| Formula | Symmetry | Case | expt. | Method | Remark | Result |
|---|---|---|---|---|---|---|
| Si<sub>2</sub>GeSn | P-6m2 | +1.2% biaxial strain in the (0001) plane | - | PET-MAD-S 1.6 (machine-learned potential) | - | E(ε) − E(0) 3.086 meV/atom; average of the two in-plane principal stresses (tension taken as positive) 1.667 GPa |
| indium tribromide (InBr<sub>3</sub>) | P2<sub>1</sub>/c | - | InBr3 (C2/m): volume 30.33 Å³/atom (diffraction) | rev-vdW-DF2 | - | atomic volume 34.5 Å3/atom |
| Pt2Ru2GeSi | R3m | - | - | PBEsol | - | formation energy -0.32 eV atom⁻¹ |
| SeMoO6 | - | sheet, on the lattice of WMoO6 | - | PBEsol | - | mean nearest-neighbour distance 1.744 Å; thickness between the outermost atoms 6.418 Å; ⟨d<sub>NN</sub>⟩ (Se site, 5-fold coordination) 1.920 Å |
| PbAl2CGe | P3m1 | - | - | TPSS | - | density of states N(E) averaged over approximately E<sub>F</sub> ± 0.2 eV 0.234 states/eV per atom |
| orthorhombic tridymite (silicon(IV) oxide) | C222<sub>1</sub> | +1% uniaxial strain along [010] | - | LDA | - | E(ε) − E(0) 0.324 meV/atom; stress along the uniaxial loading direction (positive for tension) 0.833 GPa |
| PbSi2Ge3 | C2221 | - | - | PBE | - | formation energy 0.16 eV atom⁻¹ |
| Cd<sub>2</sub>Si<sub>2</sub>As<sub>3</sub>I<sub>3</sub> | Cm | - | - | LDA | doubtful | density of states N(E) averaged over approximately E<sub>F</sub> ± 0.2 eV 0.268 states/eV per atom |
| PdNi<sub>3</sub>GeSi | P3m1 | - | - | revPBE | - | density of states N(E) averaged over approximately E<sub>F</sub> ± 0.2 eV 0.551 states/eV per atom |
| LaSnPd2 | P4/mmm | - | - | PET-MAD-S 1.6 (machine-learned potential) | without LO-TO splitting | highest-frequency Γ mode without LO–TO splitting 149 cm⁻¹ |
| Bi<sub>6</sub>TeSe<sub>5</sub> | P3m1 | - | - | PET-OMAD-S+D3(BJ) (machine-learned potential) | - | formation energy -0.29 eV atom⁻¹ |
| TaRuCo<sub>2</sub> | P4/mmm | +1.8% shear strain between [110] and [001] | - | LDA | - | density of states N(E) averaged over approximately E<sub>F</sub> ± 0.2 eV 1.004 states/eV per atom; Fermi-surface average of v<sub>F</sub> 3.363 10⁵ m/s; E(ε) − E(0) 2.458 meV/atom; shear stress 3.587 GPa |
| TlIn3PAs3 | Amm2 | - | - | PET-MAD-S 1.6 (machine-learned potential) | without LO-TO splitting | highest-frequency Γ mode without LO–TO splitting 287 cm⁻¹ |
| KInOSe | Pmm2 | -2.4% uniaxial strain along [100] | - | LDA | - | atomic volume 24.3 Å3/atom |
| MgZnO<sub>2</sub> | P3m1 | - | - | TPSS | doubtful: it includes the strain energy of another functional's geometry | ΔE (vs. P4mm phase) 25.44 meV/atom |
| graphite (carbon) | P6<sub>3</sub>/mmc | -1% biaxial strain in the (0001) plane | unstrained C (hexagonal graphite, P63/mmc): a = 2.463, c = 6.712 Å (x-ray diffraction); unstrained C (pyrolytic graphite, P63/mmc): density 2.3 g/cm³ | rev-vdW-DF2 | - | a-axis length 2.444 Å; lattice constant c 6.609 Å; calculated density 2.334 g/cm^3; mean nearest-neighbour distance 1.411 Å; shortest center-to-vertex distance in the C coordination polyhedron 1.411 Å; longest C bond length in the first coordination shell 1.411 Å |
| Li<sub>3</sub>AuO | Pm-3m | - | - | SevenNet-0 (machine-learned potential) | - | bulk modulus B<sub>0</sub> 57 GPa |
| W2MoReSe8 | P3m1 | at 2 GPa | - | PBE+D3(BJ) | - | atomic volume 18.9 Å3/atom |
| W3MoO12 | Cm | +2.4% uniaxial strain along [100] | - | HSE06@PBE | - | calculated min. direct gap 3.181 eV |
| MgSn<sub>2</sub>Cd<sub>2</sub>S<sub>5</sub> | Imm2 | +1.6% biaxial strain in the (010) plane | - | PBEsol | - | density of states N(E) averaged over approximately E<sub>F</sub> ± 0.2 eV 0.137 states/eV per atom; E(ε) − E(0) 4.660 meV/atom; average of the two in-plane principal stresses (tension taken as positive) 2.277 GPa |
| titanium(IV) carbide (TiC) | P6<sub>3</sub>/mmc | +2% biaxial strain in the (10-10) plane | - | WC | - | density of states N(E) averaged over approximately E<sub>F</sub> ± 0.2 eV 0.118 states/eV per atom |
| HfTiV<sub>2</sub>O<sub>8</sub> | P2 | - | - | AM05 | - | density of states N(E) averaged over approximately E<sub>F</sub> ± 0.4 eV 0.394 states/eV per atom; spin polarisation of the electronic states near the Fermi level 90.42 %; max. atomic spin moment m<sub>s</sub> 0.818 Bohr magnetons |
| Cu2SnSiO6 | R3 | - | - | PBEsol | - | calculated E<sub>gap</sub> 0.00 eV |
| HfTaN2 | P-6m2 | - | - | LDA | - | density of states N(E) averaged over approximately E<sub>F</sub> ± 0.2 eV 0.321 states/eV per atom; Fermi-surface average of v<sub>F</sub> 4.950 10⁵ m/s |
| ScLiC<sub>2</sub> | P4/nmm | - | - | PBE | - | formation energy -0.35 eV atom⁻¹ |
| half-Heusler lithium zinc phosphide | - | - | - | PBE | - | c<sub>44</sub> 54.53 GPa; polycrystalline Poisson's ratio ν (Hill average) 0.184; polycrystalline longitudinal sound velocity 6.042 km s⁻¹; v<sub>t</sub> (polycrystal) 3.760 km s⁻¹; Θ<sub>D</sub> (elastic) 491.3 K |
| half-Heusler TbNiSb | - | - | volume 21.11 Å³/atom (diffraction) | PBEsol | - | atomic volume 20.5 Å3/atom |
| Pb<sub>2</sub>ZrNbO<sub>6</sub> | P4/mmm | at 8 GPa | - | LAK | - | density of states N(E) averaged over approximately E<sub>F</sub> ± 0.2 eV 0.433 states/eV per atom |
| PbSnTe2 | Pmma | -0.5% biaxial strain in the (001) plane | - | optB88-vdW | doubtful | density of states N(E) averaged over approximately E<sub>F</sub> ± 0.2 eV 0.065 states/eV per atom |
| titanium(II) selenide (TiSe) | P6<sub>3</sub>/mmc | - | volume 17.06 Å³/atom (diffraction) | PBEsol | - | atomic volume 16.5 Å3/atom |
| SnSSe | P-3m1 | - | - | r2SCAN | doubtful: it includes the strain energy of another functional's geometry | formation energy -0.11 eV atom⁻¹ |
| gamma-copper monoiodide | F-43m | - | longitudinal speed of sound 2.797 km/s (zincblende, single crystal, 300 K, Hill average of single-crystal constants, ultrasonic pulse), Debye temperature 165 K (from elastic constants, from the elastic constants measured by Hanson et al.) | PET-OMat-S (machine-learned potential) | - | polycrystalline longitudinal sound velocity 3.161 km s⁻¹; v<sub>t</sub> (polycrystal) 1.462 km s⁻¹; Θ<sub>D</sub> (elastic) 161.7 K |